DFT results

Within r2SCAN+U, Ca5FeSi6O18 (P-1) is found to have a shear modulus of 51.5 GPa, a modulus of elasticity in tension of 133 GPa, a Poisson ratio of 0.29, a theoretical density of 3.07 g/cm^3, an inverse volume compressibility of 104 GPa and a universal anisotropic index of 0.64. TaVC (P3m1) was studied in r2SCAN meta-GGA, where its D(E_F) equals 0.30 per eV per atom. Within r2SCAN meta-GGA, Zn2Ir2CoMnTa2 (P-4m2, tetragonal) is found to have a d_NN(Ta–Co) of 2.63 Å, a d_NN(Ta–Ir) of 2.63 Å, a d_NN(Co–Zn) of 2.64 Å, a d_NN(Ir–Zn) of 2.64 Å and a d_NN(Mn–Zn) of 2.67 Å. Within r2SCAN meta-GGA, CaNi4In6 intermetallic (I-42m, tetragonal) is found to have a Ni 3d orbital occupancy per atom of 8.9, an occupied Ni 3d band centre relative to E_F of -1.66 eV, an In 5s orbital occupancy per atom of 1.3, an occupied In 5s band centre relative to E_F of -5.36 eV, an In 5p orbital occupancy per atom of 2.2 and an occupied In 5p band centre relative to E_F of -2.91 eV. C7H20Cl3CoN4O5 (Pc, monoclinic) was studied in r2SCAN + spin-orbit coupling, where its VB spin splitting equals 2 meV and its spin splitting of the conduction band equals 0.00 meV. TaRuRhAl intermetallic (F-43m, cubic) was studied in r2SCAN meta-GGA, where its mean atomic volume equals 14.7 Å³ per atom. Ca2Mo3O8 (P-1) was studied in r2SCAN+U, where its C11 equals 200 GPa, its C12 equals 88.4 GPa, its C13 equals 84.2 GPa, its C22 equals 247 GPa, its C23 equals 81.8 GPa and its C33 equals 181 GPa. Within r2SCAN+rVV10, strontium lanthanum gold selenide (SrLaAuSe3) (Cmcm, orthorhombic) is found to have a calculated band gap E_g of 1.60 eV. Sc6TeO12 (R-3, rhombohedral) was studied in r2SCAN meta-GGA, where its VB1–VB2 splitting equals 0.03 eV. Ca2MgAg intermetallic (P4/mmm, tetragonal) was studied in r2SCAN meta-GGA, where its reflectance at a wavelength of 450 nm equals 58 %, its reflectance at a wavelength of 550 nm equals 57 %, its reflectance at a wavelength of 633 nm equals 65 % and its reflectance at a wavelength of 650 nm equals 66 %. Within r2SCAN+rVV10 shifted to the HSE06 gap, potassium terbium thulium selenide (K4Tb3TmSe8) (R-3m, rhombohedral) (remark: 4f levels left out) is found to have a calculated absorption threshold measured from the band-gap energy of 0.78 eV, a direct absorption edge (α = 10 μm⁻¹) of 3.58 eV, an α_dir(589 nm) of 0.00 per μm and an ideal solar cell efficiency for a 0.5 μm thick absorber with direct absorption only of 1.4 %. Within r2SCAN+rVV10 shifted to the HSE06 gap, PuRb2I2Br4 (C2/m, monoclinic) is found to have a refractive index for 589 nm light polarised parallel to the b-axis of 2.01, a principal refractive index at 589 nm (axis inclined 16° to c) of 2.03 and a refractive index n at 17° from [100] (λ = 589 nm) of 2.16. Y2PtIn3 intermetallic (Pmm2, orthorhombic) was studied in r2SCAN meta-GGA, where its enthalpy of formation equals -0.77 eV atom⁻¹. Within r2SCAN meta-GGA, La2Co3 intermetallic (Immm, orthorhombic) is found to have a largest magnetic moment from the spin density integrated over an atomic sphere of 1.73 Bohr magnetons. Experimentally, La2Co3 (Cmce) has an ordered moment of 0.35 μB (powder, for Co, neutron diffraction). Y6PdZn5 (Immm) was studied in r2SCAN meta-GGA, where its bare conduction-electron plasma energy E_p equals 3.27 eV, its unscreened plasma energy (minimum over polarisation directions) equals 3.05 eV, its energy of the lowest plasmon mode equals 12.49 eV, its localized surface plasmon resonance quality factor −ε_1/ε_2 at 633 nm equals 0.01, its α_s (opaque sample) equals 46 % and its T_vis of a 10 nm film equals 33 %. Within r2SCAN meta-GGA, calcium indium germanide (Ca6In5Ge) (Cmmm, orthorhombic) is found to have an abs. cross section per particle volume (small sphere in water, 400–700 nm) of 24 μm²/μm³ and an abs. cross section per particle volume (small sphere in water, 700–1350 nm) of 4.9 μm²/μm³.